{"formula": "MgSiO3 post-perovskite", "sg": "Cmcm, orthorhombic", "case": "C_O defect (site 2 of 2), sublattice concentration 1/36", "xc": "HSE06", "remark": "doubtful: this method may have relaxed the cell to another structure than the given one", "computed maximum bandgap in the neighbourhood of the Fermi energy [eV]": 4.641, "computed energy gap between occupied and unoccupied states [eV]": 4.641, "expt.": "undoped MgSiO3 (enstatite, Pbca): band gap 8.8 eV (300 K, normal-incidence specular reflectance)"}
{"formula": "Pt4Cu2Al9", "sg": "P-1, triclinic", "case": "neutral V_Al defect (next to 6 Al and 5 Pt), simulation box of 30 atoms", "xc": "HSE06", "D(E) averaged from about 0.4 eV below to about 0.4 eV above EF [states/eV per atom]": 0.203}
{"formula": "VIr7", "sg": "Fm-3m, cubic", "case": "neutral antisite vanadium on the Ir sublattice (next to 10 Ir and 2 V), simulation box of 32 atoms", "xc": "PBEsol", "D(E) averaged from about 0.4 eV below to about 0.4 eV above EF [states/eV per atom]": 0.843}
{"formula": "AuCoS2", "sg": "P2/c", "xc": "PBEsol", "lowest Γ-point phonon frequency excluding acoustic modes (imaginary reported as negative) [cm⁻¹]": 57.09}
{"formula": "CaLa2ZrO6", "sg": "P21/c, monoclinic", "case": "(010) slab, d_slab = 6.0 Å", "xc": "r2SCAN", "ionization energy [eV]": 5.28}
{"formula": "AgAlSSe", "sg": "Cc, monoclinic", "xc": "PBEsol", "transverse sound velocity vt of the polycrystalline aggregate [km/s]": 2.062, "ΘD (elastic) [K]": 245.8}
{"formula": "RbTe", "sg": "Pbam, orthorhombic", "case": "Sr_Rb defect, sublattice concentration 1/16", "xc": "SCAN+rVV10", "remark": "doubtful: it includes the strain energy of another functional's geometry", "substitution energy [eV]": -0.28}
{"formula": "CaIrO3", "sg": "Pnma, orthorhombic", "case": "(001) slab, d_slab = 7.9 Å", "xc": "PBEsol", "computed band gap [eV]": 0.00, "expt.": "bulk CaIrO3 (post-perovskite, Cmcm): band gap 0.34 eV (resistivity)"}
{"formula": "Ag4Cd2Ge2SeSTe6", "sg": "Pm", "xc": "r2SCAN", "mean atomic volume [Å^3/atom]": 30.3}
{"formula": "Y2TaPt4Ge3", "sg": "C222, orthorhombic", "case": "Au_Pt defect (site 3 of 3), sublattice concentration 1/12", "xc": "vdW-DF-cx", "D(E) averaged from about 0.4 eV below to about 0.4 eV above EF [states/eV per atom]": 0.563}
{"formula": "SrMgAgAl2", "sg": "Imm2, orthorhombic", "case": "neutral V_Sr defect, simulation box of 25 atoms", "xc": "r2SCAN", "average outward breathing displacement of the defect's nearest neighbours [angstrom]": -0.016, "displacement d_max of the most displaced host atom [angstrom]": 0.146}
{"formula": "Ga6N3P2As", "sg": "Pm, monoclinic", "case": "B_Ga defect (site 4 of 6), sublattice concentration 1/12", "xc": "LDA", "remark": "doubtful: it includes the strain energy of another functional's geometry", "substitution energy [eV]": 0.47}